Calculations on YPt₂Pb₂ (I4/mmm) with PBE yield an enthalpy of formation of -0.23 eV/atom.
With PBEsol, we obtain for HgBa₂Ca₂Cu₃O₈ (P4/mmm) (uniaxial strain ∥ [100]: +1.6%) a strain energy of 1.600 meV atom⁻¹ and a uniaxial stress (tension positive) of 2.370 GPa.
With LDA, we obtain for hexagonal lanthanum oxide (P3̄m1) (remark: doubtful) a hole effective mass (harmonic mean over directions) of 1.725 m_0.
Calculations on α-tin (Fd3̄m) (uniaxial strain ∥ [001]: -0.8%) with LDA (VWN)+SOC yield an average DOS within approximately ±0.2 eV of the Fermi level of 0.104 states/eV per atom.
With MACE-MPA-0 (machine-learned potential), we obtain for a sheet of Nb2Se2STe (+2% uniaxial strain in its plane, at right angles to a shortest lattice vector) a strain energy of 3.028 meV atom⁻¹ and a uniaxial membrane stress (negative in compression) of 1.388 N/m.
With PET-MAD-S 1.6 (machine-learned potential), we obtain for HfSi₅N₈ (I4̄) (remark: without LO-TO splitting) a highest-frequency Γ mode without LO–TO splitting of 984 1/cm.
Calculations on TlAg₃Se₂ (C2/m) with WC yield a hole effective mass (harmonic mean over directions) of 0.239 m_0.
Calculations on Li₂SnWO₆ (P4/m) with PBEsol yield a bulk modulus of 150 GPa.
Calculations on LiAuO (Cmme) with PBEsol yield a density of 8.426 g/cc, an average distance from each atom to its closest neighbor of 1.892 angstrom, an a of 6.317 angstrom, a lattice constant b of 6.596 angstrom, a c lattice constant of 4.160 angstrom and a mean bond length between the Li site and its 2 nearest neighbours of 1.833 angstrom.
Calculations on PbSnO₂ (P4mm) with r2SCAN+rVV10 yield a volume per atom of 18.3 A^3/atom.
With PBEsol, we obtain for AlAgO₃ (Pm3̄m) (remark: without LO-TO splitting) a highest-frequency Γ mode without LO–TO splitting of 775 1/cm.
With PBE, we obtain for ZrGa2-type TiAl₂ (uniaxial strain ∥ [001]: +1.5%) an a of 3.918 angstrom, a lattice constant b of 12.11 angstrom, a c lattice constant of 4.066 angstrom, a density of 3.505 g/cc, an average distance from each atom to its closest neighbor of 2.729 angstrom and a shortest Ti–neighbor distance in the first coordination shell of 2.725 angstrom. When TiAl2 (Cmmm) is measured, a = 3.959, b = 12.094 Å (diffraction, on the paper's own axes). When unstrained TiAl2 (I41/amd) is measured, the density is 3.512 g/cm³ (X-ray density).